Calculations on PdAu3 in Pmm2, No. 25 with PBEsol (remark: doubtful) yield a density of states within about 0.2 eV of the Fermi level of 0.375 states/eV per atom and a mean Fermi velocity of 7.988 10⁵ m/s.
Calculations on Ti6ZnSi in P-6m2, No. 187 with r²SCAN+SOC yield a formation energy of -0.3 eV per atom.
With MS1, we obtain for Ba4SbTe2Cl in I4/mmm a volume of 43 Å³ per atom.
Calculations on CsRb2TaPo4 in I-42m, No. 121 with r2SCAN yield a volume of 48 Å³ per atom.
Calculations on LaRu2SiAs in I4mm with HISS yield a calculated band gap of 0.0 eV.
Calculations on Y4RuCu3 in P4/mmm, No. 123 with r²SCAN-L yield a density of states within about 0.2 eV of the Fermi level of 0.681 states/eV per atom.
With PBEsol, we obtain for Ti6Ga2C in P4/mmm, No. 123 (-2% uniaxial strain along [001]) (remark: without LO-TO splitting) a highest zone-center phonon of 708 cm⁻¹.
With QSGW, we obtain for YAlN2 in P3m1, No. 156 (+3% uniaxial strain along [1-100], other dimensions held) a calculated band gap of 3.4 eV.
With PET-OMAD-S (machine-learned potential), we obtain for InAl2P3 in P3m1 (at 2 GPa) a volume of 21 Å³ per atom.
Calculations on Sn2CuO2Cl2 in C2/m, No. 12 with rVV10 yield a calculated band gap of 0.0 eV.
Calculations on orthorhombic Ba2In2O5 (+1% biaxial strain in the (001) plane) with HSE06 yield a calculated smallest direct gap of 2.134 eV. Experiment gives Ba2In2O5 (Ima2) an optical gap of 2.94 eV (at an unstated temperature, by diffuse reflectance spectroscopy, on a polycrystal).
Calculations on Y4Se3SCl4 in Fmm2, No. 42 (+2.25% shear strain between [100] and [001]) with vdW-DF yield an energy relative to the unstrained cell of 0.256 meV/atom and a shear stress of 0.118 GPa.